First-principles data

formula  space group  system  functional  result  observed
Hf3Zn3N  Fd-3m, cubic  -  r²SCAN  bulk modulus 150 GPa  -
Ti5Ru6Al  Immm, orthorhombic  (121) face  r²SCAN  surface energy 3.0 J/m2  -
W2Ni3Si Laves phase  -  (10-10) face  r²SCAN  work function 4.9 eV  -
BaTbAgS3  C2/m, monoclinic  -  r²SCAN  bulk modulus 61 GPa  -
Mg7SiN6  Ibam  (121) surface  r²SCAN  surface energy 1.6 J/m2  -
YB6  Pm-3m, cubic  (111) face  r²SCAN  work function 4.2 eV  YB6 (Pm-3m): work function = 2.2 eV
TaVMo2B4  Amm2, orthorhombic  -  r²SCAN  shear modulus 215 GPa; Young's modulus 524 GPa  -
MnFe14Si  Pm-3m, cubic  -  r²SCAN  energy of formation 0.0 eV/atom  -
Rb2CuTaS4  Fddd, orthorhombic  -  r²SCAN  volume 29 Å³/atom  volume = 28.19 Å³/atom (diffraction)
ZnRuO4  P2/c  interstitial O  r²SCAN  binding energy of one added O atom -1.91 eV; volume that one added O atom takes up 9.2 Å³; change of the cell's net moment with one O atom added 0.01 μB  -
In3GaSb4  I-42m  start: HSE06  G₀W₀@HSE06 with spin-orbit coupling  margin of the class by G0W0 0.20 eV; inversion energy by G0W0 (negative if inverted) 0.20 eV  -
Ba4O3  Pm-3m, cubic  -  r²SCAN  volume 25 Å³/atom  -